Formula; Space group; Theory; Volume per atom [Å^3/atom]; observed
hexagonal K3Bi; P63/mmc; PET-MAD-S 1.6 (machine-learned potential); 43.5; volume 45.17 Å³/atom (diffraction)